compound	symmetry	case	theory	remark	result	experiment
Hf4CN3	Pm-3m	Ge substituting for C, 1 in 4	MS2	doubtful: it includes the strain energy of another functional's geometry	energy of substitution 4.7 eV	-
ZrTiSeS5	Pm	sheet, 2 layers	vdW-DF-cx	doubtful	IP 5.8 eV	-
2H-SnS₂	-	two-dimensional crystal, 5 layers thick	PBE+D3	-	hole effective mass mh* harmonically averaged over directions 1.729 m_0	-
Sc2CSe	R-3m	(11-20) surface, 3.5 Å film	DFT (PBE)	-	surface energy 1.0 J/m^2	-
InAl₂N₃	P3m1, trigonal	-	AM05	-	calculated largest spacing between adjacent energy levels near the Fermi level 0.684 eV; calculated occupied-unoccupied gap 0.684 eV	-
ZrTiSe2S2	P3m1	I substituting for S (site 3 of 4), 1 in 12	DFT-LDA	-	near-Fermi-level density of states (DOS, window half-width ≈ 0.4 eV) 0.300 states/eV per atom	-
ScInN2	P4/mmm	-	DFT (r2SCAN)	-	compression modulus 199 GPa	-
Co2TaNb5S12	P321	-	PET-OMat-S (machine-learned potential)	-	mean atomic volume 17 Å^3/atom	-
Ta	Im-3m, cubic	(1 1 0)-oriented surface, 13.9-Å-thick slab	DFT (PBE)	-	E_vac − EF 4.7 eV	work function = 4.8 eV (single crystal, (110) face, linear temperature fit extrapolated to 0 K, thermionic emission)
CuPt-ordered InGaP2	R3m	-	DFT (PBEsol)	-	a-axis lattice constant 3.998 Å; cell length c 19.68 Å; crystal density 4.507 g/cm³; average nearest-neighbor distance 2.402 Å; minimum interatomic distance 2.347 Å	-
BeZnS₂	R3m, rhombohedral	(11-20)-oriented surface, 3.6-Å-thick slab	DFT (PBEsol)	-	calculated Eg (direct) 3.740 eV	-
Cd₃Se₂Te	P3m1, trigonal	(11-20)-oriented surface, 8.8-Å-thick slab	DFT-LDA	-	IP 5.7 eV	-
In₂PAs	R3m, rhombohedral	(11-20)-oriented surface, 4.2-Å-thick slab	DFT (PBEsol)	-	IP 5.2 eV	-
AuAsTe₂	P3m1, trigonal	(11-20)-oriented surface, 9.4-Å-thick slab	DFT (PBE)	-	E_vac − EF 4.2 eV	-
Al2O3	Pnnm	(010) surface, 9.7 Å film	HSE06@PBE	-	calculated Eg (direct) 4.905 eV	bulk Al2O3 (corundum, R-3c): band gap = 9.1 eV (300 K, normal-incidence specular reflectance)
BiSb3SeTe5	Cm	-	PBE+D3(BJ)	-	avg. interlayer spacing 9.913 Å	-
Li₂TaNbO₆	R3, rhombohedral	-	MACE-MPA-0+D3(BJ) (machine-learned potential)	-	formation enthalpy -2.8 eV atom⁻¹	-
SiO₂	I-4, tetragonal	-	BKS (force field)	doubtful	mean atomic volume 15 Å^3/atom	SiO2 (P3221): volume = 12.57 Å³/atom (diffraction)
rutile MnF2	P42/mnm	neutral F vacancy, 24-atom cell, Mn-rich	MS2	doubtful: it includes the strain energy of another functional's geometry	defect formation enthalpy ΔHf 1.8 eV	-
CaCl₂	Fm-3m, cubic	(1 1 0)-oriented surface, 4.7-Å-thick slab	MACE-MPA-0 (machine-learned potential)	-	surface energy 0.1 J/m^2	-
AgCu₄Al₅	Cm, monoclinic	neutral Ag antisite on the Cu site (next to 2 Ag, 7 Al and 3 Cu), 30-atom host supercell	DFT-LDA	-	near-Fermi-level density of states (DOS, window half-width ≈ 0.4 eV) 0.202 states/eV per atom	-
C54 TiGe₂	-	-	DFT (PBEsol)	-	formation enthalpy -0.5 eV atom⁻¹	-
1T'-TaTe₂	-	neutral Te-site vacancy (site 1 of 3), 27-atom host supercell, Te-rich regime	MACE-MPA-0 (machine-learned potential)	doubtful: it includes the strain energy of another functional's geometry	defect formation enthalpy ΔHf 2.1 eV	-
Ta₃NbP₄	C2, monoclinic	-	DFT (PBEsol)	doubtful: it includes the strain energy of another functional's geometry	formation enthalpy -1.0 eV atom⁻¹	-
L10 NiCu	P4/mmm	(101) surface, 12.0 Å film	DFT-LDA	-	E_vac − EF 5.4 eV	-
Co₂Pd	P-3m1, trigonal	(11-20)-oriented surface, 3.9-Å-thick slab	DFT (PBE)	-	near-Fermi-level density of states (DOS, window half-width ≈ 0.2 eV) 1.208 states/eV per atom; degree of spin polarisation around EF -69.86 %; highest spin moment of any atom 1.974 μ_B	-
CoAg	P-6m2, hexagonal	(11-20)-oriented surface, 6.8-Å-thick slab	DFT-LDA	-	magnetic moment per atom 0.9 Bohr magnetons per atom	-
ZrSn₂S₆	P-3m1, trigonal	Zr-site Ti, substitution level 1/4	PBE+D3(BJ)	-	a-axis lattice constant 3.638 Å; cell length c 17.29 Å; average of the 6 shortest interatomic distances from the doping site 2.463 Å; atomic volume change ΔΩ/Ω0 -1.261 %	-
Ag₄Ga₄S₆TeSe	P1, triclinic	-	DFT (PBE)	-	crystal density 4.882 g/cm³; average nearest-neighbor distance 2.409 Å; a-axis lattice constant 6.792 Å; lattice parameter b 6.905 Å; cell length c 8.335 Å; average distance d_avg from Se to the 4 nearest atoms 2.575 Å	-
HfN	P63mc	(11-20) surface, 8.6 Å film	PET-OMat-S (machine-learned potential)	-	surface energy 1.3 J/m^2	-
WMoO6	P4mm	neutral O vacancy (next to 1 Mo), 32-atom cell	DFT (PBEsol)	doubtful	net magnetic moment of the simulation cell (spin only) 0.444 μ_B; highest spin moment of any atom 0.086 μ_B	-
Fe3PtNi8	Pmmm	Co substituting for Ni (site 1 of 5), 12.5% Co	DFT (PBEsol)	-	near-Fermi-level density of states (DOS, window half-width ≈ 0.4 eV) 0.837 states/eV per atom; degree of spin polarisation around EF -50.23 %; net magnetic moment of the simulation cell (spin only) 14.67 μ_B; highest spin moment of any atom 2.863 μ_B	-